Simulation summary

| compound | symmetry | case | functional | remark | calculated band gap [eV] | experiment |
|---|---|---|---|---|---|---|
| Hf2VS3Se3 | #8 | sheet, N = 2 layers | HSE12s | - | 0.00 | - |
| YSc2Ti3Pt3 | #38 | - | hybrid DFT (HSE06) | - | 0.00 | - |
| (100) In3P2As surface | #5 | 12.6 Å thin film | r2SCAN+D3(BJ) | - | 1.29 | - |
| (001) Sc2TaNbGe2 surface | #115 | 22.1 Å thin film | DFT (LDA) | - | 0.00 | - |
| (110) inverse Heusler Mn2CoSb surface | - | 8.3 Å thin film | DFT-PBEsol | doubtful | 0.00 | - |
| HfIrGe | P63mc | - | MS-B86bl | - | 0.00 | HfIrGe (Pnma): band gap = 0 eV (a metal, no gap) |
| Ir4Rh5 | #139 | - | hybrid DFT (HSE06) | - | 0.00 | - |
| (110) ScInZnSe3 surface | #63 | 7.5 Å thin film | HISS | - | 2.94 | - |
| (100) BaSrGe3 surface | #63 | 9.7 Å thin film | HISS | - | 0.00 | - |
| WRu2 | I41/amd | (001) surface, 5.9 Å film | r2SCAN+rVV10 | - | 0.00 | - |
| Au2Ag | #62 | - | DFT (r2SCAN) | - | 0.00 | - |
| PtCu2Ni4 | P-1 | - | N12 | - | 0.00 | - |
| (11-20) ordered Cd0.75Zn0.25S surface | #160 | 10.1 Å thin film | HISS | - | 3.15 | - |
| (100) IrGeSe surface | #4 | 11.2 Å thin film | hybrid DFT (HSE06) | - | 0.23 | - |
| (010) MgSn2Sb2 surface | #36 | 8.6 Å thin film | DFT (LDA) | - | 0.18 | - |
| (100) Ag2TeI4 surface | #87 | 8.0 Å thin film | hybrid DFT (HSE06) | - | 2.22 | - |
| HfZrPd4In2 | P-6m2 | (11-20) surface, 8.9 Å film | hybrid DFT (HSE06) | - | 0.00 | - |
| Mg5Zn | R32 | - | hybrid DFT (HSE06) | - | 0.00 | - |
| (110) WRu2Al surface | #123 | 4.2 Å thin film | vdW-DF2 | - | 0.00 | - |
| (010) Cd2ZnWO6 surface | #14 | 8.2 Å thin film | hybrid DFT (HSE06) | - | 3.52 | - |
| Li6AsPS2Se6 | #8 | - | PBEsol+D3(BJ) | - | 1.54 | - |
| VTe5 | #63 | sheet, N = 2 layers | DFT-PBEsol | - | 0.00 | - |
| Ca6SeTe2S3 | C2 | - | hybrid DFT (HSE06) | - | 2.50 | - |
| (110) Fe4Co3PtNi2 surface | #99 | 8.0 Å thin film | DFT (r2SCAN) | - | 0.00 | - |
| RhAu4 | - | (101) film, ~10 Å thick ({531} of the parent cubic lattice), outermost Au replaced by Cu | hybrid DFT (HSE06) | - | 0.00 | - |
| LuGaC | #11 | - | DFT (r2SCAN) | - | 0.00 | - |
| FrAuI2Cl | I4/mmm | (100) surface, 8.1 Å film | DFT-PBEsol | - | 1.21 | - |
| HfSeTe | #10 | - | rev-vdW-DF2 | - | 0.00 | - |
| (100) Cs2PdH4 surface | #136 | 15.3 Å thin film | DFT (LDA) | - | 2.73 | - |
| Y2MnAsO8 | #119 | - | optPBE-vdW | - | 1.02 | - |
| PdAuBi6 | #148 | - | r2SCAN+SOC | - | 0.00 | - |
| (100) Na3CoO2 surface | #136 | 13.9 Å thin film | HISS | - | 2.21 | - |